{"formula": "Ni6AlTe2", "sg": "I4mm, No. 107", "case": "uniaxially strained by +3% along [001]", "xc": "r²SCAN", "volume per atom [Å3/atom]": 14}
{"formula": "CrCu3", "sg": "Pmmn, No. 59", "case": "under biaxial strain of +1% in the (001) plane", "xc": "PBEsol", "maximum first-shell Cu–neighbour separation r_max [angstrom]": 2.667, "out-of-plane strain normal to (001) [%]": -0.898}
{"formula": "TaNbO5", "sg": "Pm, No. 6", "case": "under 5 GPa", "xc": "r²SCAN", "lattice constant a [angstrom]": 3.813, "b lattice parameter [angstrom]": 3.830, "length of lattice vector c [angstrom]": 6.749, "mass density [g/cm3]": 6.204, "mean nearest-neighbour (NN) spacing [angstrom]": 1.909, "shortest Nb–neighbor distance in the first coordination shell [angstrom]": 1.861}
{"formula": "TiPdGe", "sg": "Pnma, No. 62", "case": "under biaxial strain of -0.5% in the (100) plane", "xc": "r²SCAN", "volume per atom [Å3/atom]": 15, "expt.": "unstrained TiPdGe (P-62m): volume 15.52 Å³/atom (293 K, diffraction)"}
{"formula": "ScBi2S4", "sg": "R-3m, No. 166", "case": "using the ScBi2Se4 cell parameters", "xc": "BEEF-vdW", "remark": "doubtful: a control may not isolate what it is meant to, or may not be quite as described", "density of states within about 0.2 eV of the Fermi energy [states/eV per atom]": 0.770}
{"formula": "Ni2AuIn", "sg": "F-43m, No. 216", "xc": "PBEsol", "formation energy from the elements [eV atom⁻¹]": 0.0}
{"formula": "U3RuRh2Sn3", "sg": "P-6, No. 174", "case": "under biaxial strain of +1.5% in the (0001) plane", "xc": "optB88-vdW", "computed VBM–CBM gap [eV]": 0.0}
{"formula": "LiCu3", "sg": "Pm-3m, No. 221", "xc": "SevenNet-l3i5 (machine-learned potential)", "longitudinal sound velocity vl (polycrystalline) [km/s]": 4.696, "aggregate shear-wave velocity VS [km/s]": 2.290, "Debye temperature from elastic constants [K]": 335.7}
{"formula": "PtTe", "sg": "R-3m", "case": "+2.25% shear strain between [11-20] and [1-100]", "xc": "vdW-DF-C09", "density of states within about 0.2 eV of the Fermi energy [states/eV per atom]": 0.465, "mean magnitude of the group velocity on the Fermi surface [10⁵ m/s]": 8.022}
{"formula": "Ca4TeSF4", "sg": "Cmmm", "case": "+2.4% uniaxial strain along [010]", "xc": "HSE06", "computed smallest direct gap [eV]": 3.571, "optical transition energy (median) [eV]": 6.745}
{"formula": "Ag2Sn3Pb", "sg": "Pn-3m, No. 224", "case": "using the Cu2Sn3Pb cell parameters", "xc": "r²SCAN", "remark": "doubtful", "density of states within about 0.4 eV of the Fermi energy [states/eV per atom]": 0.505}
{"formula": "Ir2NiSn", "sg": "P4/mmm, No. 123", "xc": "MACE-MPA-0 (machine-learned potential)", "remark": "without LO-TO splitting", "highest phonon wavenumber at q = 0 (without LO–TO splitting) [cm⁻¹]": 193}
{"formula": "CS2 (carbon disulphide)", "sg": "Cmce, No. 64", "case": "under biaxial strain of -2.4% in the (001) plane", "xc": "HSE06+D3", "computed VBM–CBM gap [eV]": 4.3}
{"formula": "Ba3SrAu2O", "sg": "C2/m, No. 12", "case": "uniaxially strained by -1% along [010]", "xc": "r²SCAN", "maximum first-shell Sr–neighbour separation r_max [angstrom]": 2.498, "strain averaged over the two transverse directions [%]": 0.323}
{"formula": "VOF2 (vanadyl difluoride)", "sg": "Imm2, No. 44", "case": "uudd state", "xc": "r2SCAN+D3(BJ)", "max. atomic spin moment ms [Bohr magnetons]": 1.061}
{"formula": "Na2MnSnS4", "sg": "I-4, No. 82", "xc": "PBEsol", "max. atomic spin moment ms [Bohr magnetons]": 4.095, "optical transition energy (median) [eV]": 5.006}